Calculated properties

CuSn4 (Ccce) (-2% biaxial strain in the (001) plane) was studied in GGA-PBE (remark: doubtful), where its electronic DOS in a window of about ±0.2 eV centered on the Fermi energy equals 0.440 states/eV per atom. TiMoSe4 (P-6m2) (on the lattice of WMoSe4) was studied in LDA, where its electronic DOS in a window of about ±0.2 eV centered on the Fermi energy equals 0.250 states/eV per atom. Ta2N (P-3m1) was studied in GGA-PBE, where its electronic DOS in a window of about ±0.2 eV centered on the Fermi energy equals 0.374 states/eV per atom and its mean Fermi speed equals 6.565 10⁵ m/s. Within revTPSS, Ti2ZrN3 (I4/mmm) is found to have an electronic DOS in a window of about ±0.2 eV centered on the Fermi energy of 0.379 states/eV per atom. Pt2Ge (P63/mmc) was studied in GGA-PBE, where its electronic DOS in a window of about ±0.2 eV centered on the Fermi energy equals 0.532 states/eV per atom. TiReS2Se2 (P-6m2) (on the lattice of NbReS2Se2) was studied in LDA, where its electronic DOS in a window of about ±0.2 eV centered on the Fermi energy equals 0.582 states/eV per atom. Within GGA-PBEsol, SrVO3 (Pm-3m) (on the lattice of SrMoO3) is found to have an electronic DOS in a window of about ±0.2 eV centered on the Fermi energy of 0.374 states/eV per atom. TiTaCSi (R3m) (on the lattice of ZrTaCSi) was studied in revTPSS, where its electronic DOS in a window of about ±0.2 eV centered on the Fermi energy equals 0.718 states/eV per atom and its mean Fermi speed equals 3.730 10⁵ m/s. BaCaNb2O6 (P4/mmm) was studied in WC (remark: doubtful), where its electronic DOS in a window of about ±0.2 eV centered on the Fermi energy equals 0.245 states/eV per atom. As measured, Nd2CuO4 (I4/mmm) has an ordered moment of 1.3 μB (for Nd, roughly, at 0.4 K, by neutron scattering, on a single crystal). Within GGA-PBEsol, Nd2CuO4 (I4/mmm) (-0.75% biaxial strain in the (001) plane) is found to have an electronic DOS in a window of about ±0.2 eV centered on the Fermi energy of 1.688 states/eV per atom, a DOS spin polarization near E_F of 95.55 %, a largest atomic spin magnetic moment of 2.747 μ_B, a strain-induced change in total energy of 1.849 meV per atom and a half-trace of the in-plane stress tensor (compression negative) of -3.146 GPa. TiTaNbN3 (Imm2) (+3.6% biaxial strain in the (010) plane) was studied in GGA-PBE, where its electronic DOS in a window of about ±0.2 eV centered on the Fermi energy equals 0.340 states/eV per atom. trigonal BaSi2 (P-3m1) was studied in rSCAN, where its electronic DOS in a window of about ±0.2 eV centered on the Fermi energy equals 0.299 states/eV per atom and its mean Fermi speed equals 5.738 10⁵ m/s. Within GGA-PBE, AlRhCo2 (R-3m) is found to have an electronic DOS in a window of about ±0.2 eV centered on the Fermi energy of 1.280 states/eV per atom, a mean Fermi speed of 2.296 10⁵ m/s, a DOS spin polarization near E_F of -18.57 % and a largest atomic spin magnetic moment of 1.073 μ_B. CuHg3S4 (Pmm2) (+2% biaxial strain in the (010) plane, other dimensions held) was studied in GGA-PBE, where its electronic DOS in a window of about ±0.2 eV centered on the Fermi energy equals 0.433 states/eV per atom. Within AM05, TaNb2C3 (P-3m1) is found to have an electronic DOS in a window of about ±0.2 eV centered on the Fermi energy of 0.341 states/eV per atom. Within GGA-PBEsol, In3Bi (Fm-3m) is found to have an electronic DOS in a window of about ±0.2 eV centered on the Fermi energy of 0.548 states/eV per atom. Within GGA-PBEsol, Ni2ZnPb (Fm-3m) is found to have an electronic DOS in a window of about ±0.2 eV centered on the Fermi energy of 0.545 states/eV per atom, a mean Fermi speed of 5.927 10⁵ m/s, an isotropic shear modulus μ (Hill approximation) of 19.71 GPa, a Hill Young's modulus E_H of 56.28 GPa, an elastic constant C11 of 144.3 GPa and an elastic constant C12 of 123.3 GPa. Within GGA-PBE, BP (P-6m2) is found to have an electronic DOS in a window of about ±0.2 eV centered on the Fermi energy of 0.313 states/eV per atom, a mean Fermi speed of 14.14 10⁵ m/s and an energy difference ΔE with respect to the zincblende phase of 1298 meV per atom. Within GGA-PBEsol, PtHg2 (P4/mmm) is found to have an electronic DOS in a window of about ±0.2 eV centered on the Fermi energy of 0.332 states/eV per atom and a mean Fermi speed of 9.173 10⁵ m/s. Within GGA-PBEsol, AgIn (P-6m2) (-2% biaxial strain in the (11-20) plane) is found to have an electronic DOS in a window of about ±0.2 eV centered on the Fermi energy of 0.295 states/eV per atom, a mean Fermi speed of 11.02 10⁵ m/s and a half-trace of the in-plane stress tensor (compression negative) of -1.879 GPa. Ta3W4Ag (Pm) (+0.5% uniaxial strain along [010]) was studied in GGA-PBEsol, where its electronic DOS in a window of about ±0.2 eV centered on the Fermi energy equals 0.710 states/eV per atom. IrCoAl2 (Fm-3m) was studied in LDA, where its electronic DOS in a window of about ±0.2 eV centered on the Fermi energy equals 0.423 states/eV per atom and its mean Fermi speed equals 3.433 10⁵ m/s. Within GGA-PBEsol, B2 PdAl is found to have an electronic DOS in a window of about ±0.2 eV centered on the Fermi energy of 0.321 states/eV per atom, a mean Fermi speed of 10.30 10⁵ m/s, an isotropic shear modulus μ (Hill approximation) of 54.32 GPa, a Hill Young's modulus E_H of 147.2 GPa, an elastic constant C11 of 202.3 GPa and an elastic constant C12 of 151.9 GPa. W2CoNi (Pmmm) (+0.75% biaxial strain in the (001) plane) was studied in revTPSS, where its electronic DOS in a window of about ±0.2 eV centered on the Fermi energy equals 0.742 states/eV per atom and its mean Fermi speed equals 3.683 10⁵ m/s.